Calculated properties

wurtzite BeTe, biaxially strained by -0.75% in the (0001) plane | vdW-DF-cx | volume per atom: 22.2 Å^3/atom
Nb2O5 (Pbam) | TPSS (remark: doubtful: it includes the strain energy of another functional's geometry) | relative energy E_rel (reference: I4/mmm structure): -56.18 meV per atom
EuNi3Ga2 (P6/mmm) | PBE+U | formation energy: -0.41 eV atom⁻¹
fluorite-type PtSn2 | rSCAN | volume per atom: 22.7 Å^3/atom; vs lab value: volume = 22.19 Å³/atom (diffraction)
Li2BaSi4 (Ima2) | PBE | calculated band gap E_g: 0.89 eV
TiSiC2 (P3m1) | optB88-vdW | calculated band gap E_g: 1.19 eV
SiGe (P21/m), -2% biaxial strain in the (001) plane | PBE (remark: doubtful: the gap is so narrow that the bands may be inverted) | hole eff. mass (directional harmonic avg.): 0.152 m_0
Fe2OTe (P21/m) | PBE | ρ_calc: 6.060 g/cm3 | average nearest-neighbor distance: 2.095 Å | unit-cell parameter a: 6.142 Å | lattice parameter b: 3.537 Å | unit-cell parameter c: 6.798 Å | ∠(a, c) of the conventional cell: 108.7 deg
CdIn2Se4 (P-42m), biaxially strained by +1% in the (001) plane | WC | calculated band gap E_g: 0.80 eV; vs lab value: unstrained CdIn2Se4 (α, P-42m): band gap = 1.51 eV (300 K, indirect, absorption)
SrHfO3 (Cmcm), uniaxial strain ∥ [100]: +1%, transverse dimensions constant | PBE | average electron effective mass: 0.58 m_0
CaCdAsBr (P-6m2), in the CaCdAsCl lattice | PBEsol0 | calculated minimum direct band gap: 1.389 eV
MoNi2Al (Fm-3m) | LDA | ρ_calc: 8.216 g/cm3 | average nearest-neighbor distance: 2.508 Å | unit-cell parameter a: 5.792 Å | Ni-site bond length averaged over the 8 nearest neighbours: 2.508 Å
SbVSe2Te2 (P2/m), biaxially strained by +1% in the (100) plane | PBEsol | average DOS within approximately ±0.4 eV of the Fermi level: 0.490 states/eV per atom | maximum local spin moment: 1.099 Bohr magnetons | average in-plane stress (σ_xx + σ_yy)/2 (tensile > 0): 0.875 GPa
Sc2Ge2Se5 (P-3m1) | LDA | volume per atom: 22.2 Å^3/atom
Cd3MnO4 (Pm-3m), -4.5% uniaxial strain along [001] | r²SCAN | magnetic moment per atom: 0.00 Bohr magnetons per atom
ordered EuCd0.5Zn0.5 (P4/mmm) | r²SCAN | maximum local spin moment: 6.515 Bohr magnetons
ordered In0.5Ga0.5As0.5Sb0.5 (Pmm2), biaxially strained by -1.5% in the (001) plane | PET-MAD-S 1.6 (machine-learned potential) | strain-induced change in total energy: 3.124 meV per atom | average in-plane stress (σ_xx + σ_yy)/2 (tensile > 0): -1.183 GPa
Rb2YV5O15 (Cmmm) | r²SCAN | maximum local spin moment: 0.000 Bohr magnetons
Se (P3121), biaxially strained by +3% in the (0001) plane | PBE+D3(BJ) | volume per atom: 25.5 Å^3/atom; vs lab value: unstrained Se (P3121): volume = 26.10 Å³/atom (diffraction)
TlBiTe2 (R-3m) | PBE | unit-cell parameter a: 4.584 Å | unit-cell parameter c: 23.94 Å | ρ_calc: 7.645 g/cm3 | average nearest-neighbor distance: 3.252 Å; vs lab value: a = 4.526, c = 23.12 Å (X-ray diffraction), density = 8.06 g/cm³
CaTa2O6 (P42/mnm) | SevenNet-0 (machine-learned potential) | volume per atom: 13.0 Å^3/atom; vs lab value: CaTa2O6 (Pnma): volume = 12.41 Å³/atom (diffraction)
ordered Al0.5Ga1.5O3 (Cm) | PBEsol | formation energy: -2.15 eV atom⁻¹
Sc3In3GaN7 (R3m), +1.5% biaxial strain in the (0001) plane | PET-OMAD-S (machine-learned potential) | volume per atom: 11.8 Å^3/atom
ZnLaYO4 (I4mm) | PBE | volume per atom: 13.4 Å^3/atom
ordered W0.75Mo0.25Si2 (C2/m), biaxially strained by -1.5% in the (010) plane | PET-OMat-S (machine-learned potential) | volume per atom: 13.3 Å^3/atom
delta3-MoN, under uniaxial strain of -2% in the [0001] direction | PBE (remark: doubtful) | strain-induced change in total energy: 7.804 meV per atom
IrO2 (P42/mnm) | r²SCAN | volume per atom: 10.6 Å^3/atom; vs lab value: volume = 10.68 Å³/atom (diffraction)
PdSi (Pm-3m) | r²SCAN | average DOS within approximately ±0.2 eV of the Fermi level: 0.310 states/eV per atom | Fermi-surface average of v_F: 9.599 10⁵ m/s | isotropic shear modulus μ (Hill approximation): 25.25 GPa | Hill Young's modulus E_H: 72.09 GPa | relative energy E_rel (reference: P213 structure): 124.3 meV per atom | ν_VRH: 0.428
Zr5HfCN5 (P3m1) | PET-OMAD-S (machine-learned potential) | formation energy: -1.83 eV atom⁻¹
Ge5Sn7 (Pmm2) | AM05 | average DOS within approximately ±0.4 eV of the Fermi level: 0.087 states/eV per atom
Mn3Co3Sn2 (P-4m2) | LDA | average DOS within approximately ±0.2 eV of the Fermi level: 1.406 states/eV per atom | spin polarization near the Fermi level: -31.46 % | maximum local spin moment: 2.665 Bohr magnetons
Cd3Zn3SSe5 (P3m1) | PET-OMAD-S (machine-learned potential) (remark: without LO-TO splitting) | top zone-centre optical mode: 309 1/cm